DFT results

In experiments on BaMnF4 (Cmc21), the ordered moment is 4.8 μB (for Mn, neutron diffraction). Calculations on orthorhombic barium manganese fluoride (Cmc2<sub>1</sub>) with revPBE+D3 yield a spin moment of Mn of 4.13 μB.
In the lab, Bi2MnTe4 (R-3m) shows an ordered moment of 4.04 μB (for Mn, 10 K, neutron powder diffraction). Calculations on rhombohedral manganese bismuth telluride (R-3m) with B3LYP (remark: it relaxed far from the starting structure) yield a spin moment of Mn of 4.57 μB.
As measured, MnNiSb (F-43m) has an ordered moment of 3.85 μB (for Mn, XMCD sum rules) and an ordered moment of 0.19 μB (for Ni, 15 K, polarized neutron scattering). Calculations on half-Heusler MnNiSb (F-43m) with rev-vdW-DF2 yield a spin moment of Mn of 3.58 μB and a spin moment of Ni of 0.29 μB.
Experiment gives MnI2 (P-3m1) an ordered moment of 4.6 μB (hexagonal, for Mn, neutron diffraction). Calculations on CdI2-type manganese iodide with PBE+U yield a spin moment of Mn of 4.66 μB.
Experimentally, MnPS3 (C2/m) has an ordered moment of 4.43 μB (monoclinic layered, antiferromagnetic, for Mn, neutron powder diffraction). Calculations on monoclinic manganese phosphorus trisulfide (C2/m) (geometry optimized at the r²SCAN+rVV10 level) with PBEsol with its own U and V yield a spin moment of Mn of 4.47 μB.
In experiments on BaMn2Sb2 (I4/mmm), the ordered moment is 3.83 μB (for Mn, at 6 K, by neutron diffraction, on a single crystal). With optB88-vdW, we obtain for BaMn2Sb2 (I4/mmm) a spin moment of Mn of 3.67 μB.
Calculations on Mn2Al3Si3O11(OH)3 (P21/m) with HSE06 hybrid DFT yield a spin moment of Mn of 4.29 μB.
With HSE06 hybrid DFT, we obtain for trigonal Mn<sub>2</sub>ZnAs<sub>2</sub> (P-3m1) a spin moment of Mn of 4.25 μB.
In experiments on CsMnBr3 (P63/mmc), the ordered moment is 3.5 μB (CsNiCl3 type, for Mn, 4.5 K). With r2SCAN meta-GGA, we obtain for hexagonal cesium manganese tribromide (P6<sub>3</sub>/mmc) a spin moment of Mn of 4.48 μB.
Measurements on BaMn2As2 (I4/mmm) find an ordered moment of 3.88 μB (tetragonal ThCr2Si2-type, for Mn, 10 K, neutron powder diffraction). With DFT (PBEsol), we obtain for tetragonal barium manganese arsenide (I4/mmm) a spin moment of Mn of 3.08 μB.
With AM05, we obtain for monoclinic manganese tetraboride (P2<sub>1</sub>/c) a spin moment of Mn of 0.00 μB.
Experimentally, MnV2O4 (Fd-3m) has an ordered moment of 4.2 μB (for Mn, roughly, at 5 K, by neutron diffraction, on a powder) and an ordered moment of 1.3 μB (for V, roughly, at 5 K, by neutron diffraction, on a powder). With revPBE+D3, we obtain for MnV2O4 (Fd-3m) (remark: D3 may have made this false) a spin moment of Mn of 3.66 μB and a spin moment of V of 1.37 μB.
Measurements on CaMn2O4 (Pbcm) find an ordered moment of 3.6 μB (orthorhombic, for Mn, 4.2 K). With BLYP, we obtain for CaMn<sub>2</sub>O<sub>4</sub> marokite a spin moment of Mn of 3.01 μB.
Experiment gives Mn4Nb2O9 (P-3c1) an ordered moment of 5 μB (ordered corundum, for Mn). Calculations on trigonal Mn<sub>4</sub>Nb<sub>2</sub>O<sub>9</sub> (P-3c1) with HSE06+D3 (remark: D3 may have made this false) yield a spin moment of Mn of 4.19 μB.
Experimentally, MnPt (P4/mmm) has an ordered moment of 4.3 μB (tetragonal, for Mn, 290 K). Calculations on L10 platinum manganese with optB88-vdW yield a spin moment of Mn of 3.67 μB.
In the lab, Mn3O4 (I41/amd) shows an ordered moment of 3.78 μB (hausmannite, for Mn, 29 K, tetrahedral A site). Calculations on hausmannite (trimanganese tetraoxide) with r2SCAN+U yield a spin moment of Mn of 4.03 μB.